Computed values

The point defect Sc_{Zr} (site 2 of 2) in Zr₄Ti₂NbN₇ in R3̄m, no. 166 (8.33% Sc-doped) was studied in r2SCAN, where its cell parameter a equals 3.156 Å, its c equals 54.02 Å, its mean distance between the dopant and its 6 nearest neighbours equals 2.238 Å and its relative change in volume per atom equals -0.392 %.
Within PBEsol, Co₅Pt₃Ni₆ in P3m1, no. 156 is found to have a cell parameter a of 2.577 Å and a c of 28.51 Å.
ordered Cd₀.₈Zn₀.₂Te in I4̄, no. 82 was studied in HSE06, where its cell parameter a equals 10.24 Å, its c equals 6.482 Å, its ρ equals 5.638 g cm⁻³, its average nearest-neighbor distance equals 2.754 Å and its shortest interatomic contact equals 2.675 Å.
Within r2SCAN, the point defect Ni_{Pd} (site 1 of 2) in Hf₅Pd₃ in P4/mmm, no. 123 (1 in every 12 substituted) is found to have a cell parameter a of 3.258 Å, a c of 14.29 Å, a mean distance between the dopant and its 8 nearest neighbours of 2.825 Å and a relative change in volume per atom of -0.721 %.
Within PBEsol, MnFe₄PdNi₄ in P4mm, no. 99 is found to have a cell parameter a of 2.543 Å and a c of 17.66 Å.
Within r2SCAN, ordered YTe₀.₅Se₀.₅ in P6₃/mmc, no. 194 is found to have a cell parameter a of 4.149 Å and a c of 14.21 Å.
anorpiment (arsenic(III) sulfide) was studied in r2SCAN+D3(BJ), where its cell parameter a equals 5.769 Å, its b-axis length equals 8.783 Å and its c equals 10.26 Å. Experiment gives it a = 5.758, b = 8.717, c = 10.268 Å (single crystal, single-crystal X-ray diffraction, on the paper's own axes).
Within PBEsol, Mn substituting for Mo in Mo3Al2C in P4132 (1 in 12) is found to have a cell parameter a of 6.797 Å, a mean distance between the dopant and its 2 nearest neighbours of 2.013 Å and a relative change in volume per atom of -1.065 %.